Simulation summary

Ti5C2N3 in Immm, -3% biaxial strain in the (001) plane; DFT-HSE06; volume 9.2 Å³/atom
LaY4AlO9 in Cm; SevenNet-0 (machine-learned potential); volume 14.2 Å³/atom
C4H8I4Sn in P-421c, at a pressure of 3 GPa; CHGNet 0.3.0+D3(BJ) (machine-learned potential); volume 15.3 Å³/atom [experiment: C4H8I4Sn (P-421c) at ambient pressure: volume 19.25 Å³/atom (298 K, diffraction)]
LaZn4Ga2 in Cmmm, at a pressure of 5 GPa; HSE12s; volume 17.6 Å³/atom
NaCl-type GaTe; DFT-PBEsol; volume 24.5 Å³/atom [experiment: GaTe (C2/m): volume 29.94 Å³/atom (diffraction)]
Zr2TiBi in Cmcm; DFT-PBEsol; volume 21.7 Å³/atom
Ru2VO6 in Cmmm; SevenNet-l3i5 (machine-learned potential) (remark: doubtful: it relaxed to a cell whose proportions differ from the given one's by over 8%); volume 10.7 Å³/atom
NbMoSe4 in P-3m1, -1% strain applied along the [11-20] axis; rev-vdW-DF2; volume 21.1 Å³/atom
SiGe in P3m1; DFT (LDA); volume 20.6 Å³/atom
FePt3 in I4/mmm; DFT-PBEsol (remark: not the ground state); volume 14.3 Å³/atom [experiment: FePt3 (Pm-3m): volume 14.42 Å³/atom (diffraction)]
triclinic Mg2V2O7; DFT-PBEsol; volume 12.1 Å³/atom [experiment: volume 12.13 Å³/atom (diffraction)]
Zr2Ta3NbN2 in P4mm, +1.6% biaxial strain in the (001) plane; DFT-PBEsol; volume 15.3 Å³/atom